Calculated properties

crystal, space group, theory, V/N [Å³/atom], experimental value
Ga13Sb12Se13, P3, r2SCAN+D4, 30, -
sodium calcium niobium oxide (Na3Ca3NbO7), R3, HSE06, 13, -
magnesium zinc oxide (MgZn3O4), Pmn21, r2SCAN+rVV10, 12, -
perovskite SrHfS3, Pnma, r2SCAN, 23, -
zirconium ruthenium telluride (ZrRuTe2), Pmna, r2SCAN, 26, -
lutetium chromium oxide (Lu2CrO6), I-42m, r2SCAN, 13, -
SrCaPI, R3m, HSE06+D3, 30, -
sodium oxide (Na2O), Fm-3m, r2SCAN, 14, volume 14.25 Å³/atom (diffraction)
NaMgB13C, Ima2, r2SCAN+rVV10, 8, -
Al4Sb2Te2Se, Cm, r2SCAN+rVV10, 30, -
Ra24Ba4In24OSe19, Cm, r2SCAN+rVV10, 36, -
Sr3P2O, P4/mbm, r2SCAN+rVV10, 22, -
Mg22Ti6O27, R-3m, r2SCAN, 10, -
Ca4Be3(SeO4)F12, P-4m2, r2SCAN+rVV10, 12, -
intermetallic Ta8W, P-31m, r2SCAN+rVV10, 18, -
Ti3AlC, Pm-3m, r2SCAN, 14, -